When a (11-20) slab of rhombohedral ordered In0.5Ga0.5Te (R-3m, rhombohedral) (4.2 Å film) is calculated with PET-OMat-S (machine-learned potential), the surface energy is 0.05 J/m². When a (100) slab of orthorhombic In3PAsSb (Imm2, orthorhombic) (6.5 Å film) is calculated with r²SCAN, the electron affinity is 4.45 eV. We ran GGA-PBE on a nanosheet of Ga3TeSe2 (remark: doubtful: the cell and its end members may not have kept one structure) and found that its energy of mixing from GaSe and GaTe as such sheets is 5.425 meV/atom. When a silver dopant on a platinum site in cubic ZrPtGe (F-43m, cubic) (1 in 8) is calculated with HSE (remark: doubtful), the net spin moment of the cell is 0.247 μB and the largest spin moment on one atom is 0.010 μB. When rhombohedral AsI3 (arsenic(III) iodide) (R-3, rhombohedral) is calculated with r2SCAN+D3(BJ), the calculated band gap is 2.40 eV. Measurements on AsI3 (R-3) find a band gap of 2.54 eV (single crystal, linear extrapolation to 0 K). When monoclinic ordered GeS0.5Se0.5 (P21/m, monoclinic) is calculated with LDA, the mean electron mass is 0.24 electron masses. We ran r²SCAN on a (001) slab of tetragonal ordered W0.5Mo0.5Si2 (I41/amd, tetragonal) (7.8 Å film) (remark: doubtful: it includes the strain energy of another functional's geometry) and found that its surface energy is 2.53 J/m². When tetragonal SrCoNiAs2 (I-4m2, tetragonal) is calculated with GGA-PBE, the net moment is 0.24 μB per atom. We ran LDA on monoclinic Hf3S3TeSe2 (C2/m, monoclinic) (remark: doubtful: it includes the strain energy of another functional's geometry) and found that its energy of mixing from HfSSe and HfSTe in the P-3m1 structure is 6.503 meV/atom. When the (110) surface of AlN (F-43m) (9.2 Å film) is calculated with HSE06@PBE, the calculated smallest direct gap is 4.285 eV. Measurements on AlN (F-43m) find a smallest direct gap of 5.93 eV (film, spectroscopic ellipsometry). We ran HSE06@PBE on h-BN-type magnesia and found that its calculated widest gap near the Fermi level is 4.900 eV and its calculated gap between filled and empty levels is 4.900 eV. In experiments on MgO (Fm-3m), the band gap is 7.6 eV. When CdZn3Se2Te2 (Cmm2) is calculated with r²SCAN, the hole mass (harmonic mean over directions) is 0.245 m_e.